HSE predicts that Ge1 Pd1 Pt1 Si1 [Pmn2₁] has an average volume per atom of 15.5 Å³/atom.
PBEsol+SOC gives TiCu2 [P6/mmm] a density of states within about 0.2 eV of the Fermi energy of 0.732 states/eV per atom.
HSE predicts that Fr1 Hg1 Na1 S2 [I-4m2] has a calculated smallest direct gap of 1.672 eV.
HSE predicts that V4GaGe [P4/mmm] (-2% biaxial strain in the (001) plane) has a calculated band gap of 0.00 eV.
rev-vdW-DF2 gives As1 Au1 Cs2 [Cmcm] a CBM effective mass of 0.41 m_e.
HSEsol gives Ti4NbCo [P4/mmm] a net magnetic moment μ of 0.12 μ_B/atom.
HISS+SOC gives As1 Nb3 Sb3 Ta1 [Pmm2] an average volume per atom of 19.8 Å³/atom.
r²SCAN predicts that As1 O1 Ta1 [P2₁/c] has a lowest optical-branch frequency at the BZ center (negative for an imaginary mode) of 43.71 cm^-1.
r2SCAN+rVV10 gives Mo1 S2 Se2 Sn1 [P-6m2] (on the lattice of TiMoS2Se2) a lowest optical-branch frequency at the BZ center (negative for an imaginary mode) of 32.81 cm^-1.
PET-OMat-S (machine-learned potential) predicts that Ir5 P1 Ti1 [P4/mmm] has a lowest optical-branch frequency at the BZ center (negative for an imaginary mode) of 93.43 cm^-1.
r²SCAN gives Al2 B1 Ga3 N6 [P3m1] an average volume per atom of 10.2 Å³/atom.
GGA-PBEsol predicts that Cd6 Te7 Zn1 [R3m] has an E_f of -0.38 eV/atom.
r²SCAN gives Rb2ZrCl2Br4 [C2/m] (-2% uniaxial strain along [010]) an ε(0) of 8.8.
GGA-PBEsol gives Bi2 La2 P1 Sb1 Y2 [P2/m] a density of states within about 0.4 eV of the Fermi energy of 0.235 states/eV per atom, a maximum zone-centre vibrational frequency of the computational cell of 225.3 cm^-1 and a formation energy referenced to the P2/m phases of La₄PSbBi₂ and Y₄PSbBi₂ of 20.32 meV per atom.
GGA-PBEsol gives Al1 N4 Sc3 [Pm-3m] (-1.5% uniaxial strain along [001]) a lowest optical-branch frequency at the BZ center (negative for an imaginary mode) of -72.74 cm^-1.
PET-MAD-S 1.6 (machine-learned potential) gives Al5 In2 Sb7 [R3m] a lowest optical-branch frequency at the BZ center (negative for an imaginary mode) of 22.80 cm^-1, a directionally averaged lattice thermal conductivity κ_L at 300 K of 14.56 W/mK, an in-plane (⊥ c) lattice thermal conductivity at 300 K of 16.52 W/mK, a lattice thermal conductivity κ_L along c at 300 K of 10.64 W/mK and an isotropic average of the lattice thermal conductivity tensor at 300 K in the absence of isotopic disorder of 14.75 W/mK.
GGA-PBEsol gives Be1 Se2 Zn1 [P3m1] (-4.5% uniaxial strain along [0001]) (remark: without LO-TO splitting) an ω_max(Γ) of 534 cm^-1.
DSH+SOC predicts that Br1 Cl3 Pd1 Tl2 [Amm2] (+1.6% uniaxial strain along [001], other dimensions held) has a calculated smallest direct gap of 3.918 eV.
GGA-PBEsol gives N5 Nb4 Ta1 [P-6m2] an average volume per atom of 10.7 Å³/atom.
PET-OMAD-S (machine-learned potential) gives Cs1 H2 I1 [Pmmn] an E_f of -0.82 eV/atom.
MACE-MPA-0 (machine-learned potential) predicts that Au1 Ba1 Ga1 Zn2 [Imm2] (at 2 GPa) has a lowest optical-branch frequency at the BZ center (negative for an imaginary mode) of 27.24 cm^-1.
r²SCAN predicts that Ag2 Ga1 In1 Sr1 [Imm2] has a density of states within about 0.2 eV of the Fermi energy of 0.419 states/eV per atom, an isotropically averaged Drude plasma energy of 5.215 eV and a ρ_0λ averaged over transport directions of 15.80 10⁻¹⁶ Ω m².
EAM (force field) predicts that alpha-cobalt [P6₃/mmc] (-1% uniaxial strain along [1-100]) has an E(ε) − E(0) of 0.808 meV per atom and a σ_uniaxial (tensile > 0) of -2.320 GPa.
DFT-LDA predicts that Ag1 Mg1 Zn2 [I4/mmm] has a calculated band gap of 0.00 eV.
HSE predicts that beryllium nitride [P6₃/mmc] (-1.2% biaxial strain in the (0001) plane) has a lowest optical-branch frequency at the BZ center (negative for an imaginary mode) of 249.1 cm^-1.
In the lab, Mg1 O3 Zn2 (alloy, P63mc) shows a band gap of 3.99 eV (film, optical transmission). r2SCAN0 predicts that Mg1 O3 Zn2 [Pmm2] has a calculated smallest direct gap of 4.091 eV.
r²SCAN predicts that SrPdZn2 [R3m] has a density of states within about 0.2 eV of the Fermi energy of 0.448 states/eV per atom, a Fermi velocity averaged over the Fermi surface of 6.951 10⁵ m/s, an isotropically averaged Drude plasma energy of 5.701 eV, an intraband plasma frequency ω_p (E ∥ ab) of 6.558 eV, a ρ_0λ averaged over transport directions of 12.62 10⁻¹⁶ Ω m² and a basal-plane ρλ of 10.06 10⁻¹⁶ Ω m².
r2SCAN+SOC predicts that Ta4Nb4MnFe [Cmmm] (+2.4% uniaxial strain along [010], other dimensions held) (remark: doubtful) has an E(ε) − E(0) of 9.044 meV per atom.
r2SCAN+D3(BJ) gives Ga1 In3 S2 Se2 [R3m] (+3% uniaxial strain along [11-20], other dimensions held) an E(ε) − E(0) of 5.858 meV per atom and a σ_uniaxial (tensile > 0) of 2.288 GPa.
GGA-PBEsol predicts that YZnGa5 [P4/mmm] has an E_f of -0.28 eV/atom.
DFT-LDA predicts that LaMgPd2Zn [I-4m2] (remark: doubtful: it includes the strain energy of another functional's geometry) has an E_f of -0.63 eV/atom.
r²SCAN gives Cu1 Pd3 [Pmmm] a lowest optical-branch frequency at the BZ center (negative for an imaginary mode) of 89.56 cm^-1, a λ of 0.456 and a 300 K electron mean free path of 8.862 nm.